{"formula": "MnI2", "sg": "P-3m1", "xc": "LAK", "volume [Å³ per atom]": 36.2}
{"formula": "NbSbO4", "sg": "Pna2_1", "expt.": "a = 5.557, b = 4.932, c = 11.795 Å (diffraction, on the paper's own axes)", "xc": "HSE06+D3", "lattice constant a [Å]": 5.500, "lattice constant b [Å]": 4.861, "lattice constant c [Å]": 11.751}
{"formula": "europium difluoride", "sg": "Fm-3m", "expt.": "zone-centre TO phonon = 194 cm⁻¹ (fluorite, 298 K)", "xc": "PBE+D3", "TO phonon at Γ [cm⁻¹]": 169}
{"formula": "tephroite (manganese(II) orthosilicate)", "expt.": "formation enthalpy = -413.5 kcal/mol (tephroite, 298 K)", "xc": "DFT-r2SCAN", "formation energy [eV per atom]": -2.42}
{"formula": "MgBr2", "sg": "P-3m1", "xc": "LAK", "volume [Å³ per atom]": 27.2}
{"formula": "elpasolite cesium sodium iron chloride", "expt.": "ordered moment = 3.4 μB (for Fe, 1.5 K, neutron powder diffraction)", "xc": "HSE06+D3", "spin moment of Fe [μB]": 4.12}
{"formula": "rutile MnF2", "sg": "P42/mnm", "expt.": "shear modulus = 30.8 GPa (rutile, 298 K, Hill average from single-crystal elastic constants, ultrasonic pulse), Poisson's ratio = 0.341 (rutile, 300 K, Hill average of single-crystal constants, pulse ultrasonic), C11 = 102.4 GPa (rutile, single crystal, 300 K, ultrasonic velocity), C12 = 81.6 GPa (rutile, single crystal, ultrasonic light diffraction), C13 = 70.9 GPa (rutile, single crystal, ultrasonic light diffraction)", "xc": "revTPSS", "isotropic shear modulus [GPa]": 26.2, "isotropic Young's modulus [GPa]": 71.5, "isotropic Poisson's ratio": 0.367, "elastic constant C11 [GPa]": 100, "elastic constant C12 [GPa]": 81.5, "elastic constant C13 [GPa]": 74.6}
{"formula": "orthorhombic cadmium orthostannate", "expt.": "volume = 12.51 Å³/atom (diffraction)", "xc": "B3LYP", "volume [Å³ per atom]": 13.1}
{"formula": "hexagonal close-packed zirconium", "expt.": "a = 3.231, c = 5.148 Å", "xc": "B3LYP", "lattice constant a [Å]": 3.274, "lattice constant c [Å]": 5.182}
{"formula": "scheelite-type barium molybdate", "case": "at the r2SCAN geometry", "expt.": "optical gap = 4.5 eV (scheelite, powder, ball-milled 5 h at 500 rpm, crystallite size 24 nm, UV-Vis absorption)", "xc": "DFT-HSE06", "computed least direct gap [eV]": 5.59}
{"formula": "MgCu2-type CePt2", "xc": "r2SCAN+rVV10", "magnetic moment [μB per atom]": 0.33}
{"formula": "Ba2B6O9(OH)4", "sg": "P2_1", "xc": "DFT-HSE06", "lattice constant a [Å]": 6.876, "lattice constant b [Å]": 8.718, "lattice constant c [Å]": 8.519, "cell angle β [degrees]": 100.95}
{"formula": "K4Si23", "sg": "Pm-3n", "expt.": "volume = 20.24 Å³/atom (diffraction)", "xc": "MS2", "volume [Å³ per atom]": 19.9}
{"formula": "calcite-type ferric borate", "expt.": "a = 4.626, c = 14.496 Å (calcite structure)", "xc": "DFT-r2SCAN", "lattice constant a [Å]": 4.626}
{"formula": "rock-salt CsF", "sg": "Fm-3m", "case": "on the r2SCAN structure", "expt.": "electronic permittivity = 2.16 (293 K)", "xc": "r2SCAN with independent particles and r2SCAN's gap", "electronic permittivity": 2.42}
{"formula": "stibnite antimony(III) sulfide", "sg": "Pnma", "case": "r2SCAN+rVV10 optimized structure", "expt.": "band gap = 1.7 eV (0 K)", "xc": "r2SCAN0", "computed band gap [eV]": 2.56}
{"formula": "tetragonal bismuthyl iodide", "expt.": "a = 3.985, c = 9.129 Å (PbFCl type)", "xc": "rev-vdW-DF2", "lattice constant a [Å]": 4.015, "lattice constant c [Å]": 9.234}
{"formula": "FeOCl", "sg": "Pmmn", "expt.": "a = 3.79 Å (on the paper's own axes)", "xc": "rev-vdW-DF2", "lattice constant a [Å]": 3.359, "lattice constant b [Å]": 3.658, "lattice constant c [Å]": 7.860}
{"formula": "Ca4Al6WO16", "sg": "I-43m", "xc": "revTPSS", "formation energy [eV per atom]": -2.93}
{"formula": "ZrSiO4", "sg": "I41/amd", "case": "on the r2SCAN structure", "xc": "DFT-HSE06", "computed least direct gap [eV]": 6.73}
{"formula": "L21 Ni2HfSn", "xc": "r2SCAN+rVV10", "cohesive energy [eV per atom]": 5.50}
{"formula": "zircon-type terbium vanadate", "expt.": "volume = 13.44 Å³/atom (diffraction)", "xc": "rev-vdW-DF2", "volume [Å³ per atom]": 13.5}
{"formula": "strontium magnesium fluoride", "sg": "P2_1", "case": "at the r2SCAN geometry", "xc": "CAM-B3LYP", "computed band gap [eV]": 12.31}
{"formula": "lanthanum nickel carbide", "sg": "Amm2", "expt.": "a = 3.957, b = 4.561, c = 6.199 Å (orthorhombic CeNiC2 type, 300 K, neutron powder diffraction, on the paper's own axes)", "xc": "DFT-PBE", "lattice constant a [Å]": 4.002, "lattice constant b [Å]": 4.567, "lattice constant c [Å]": 6.132}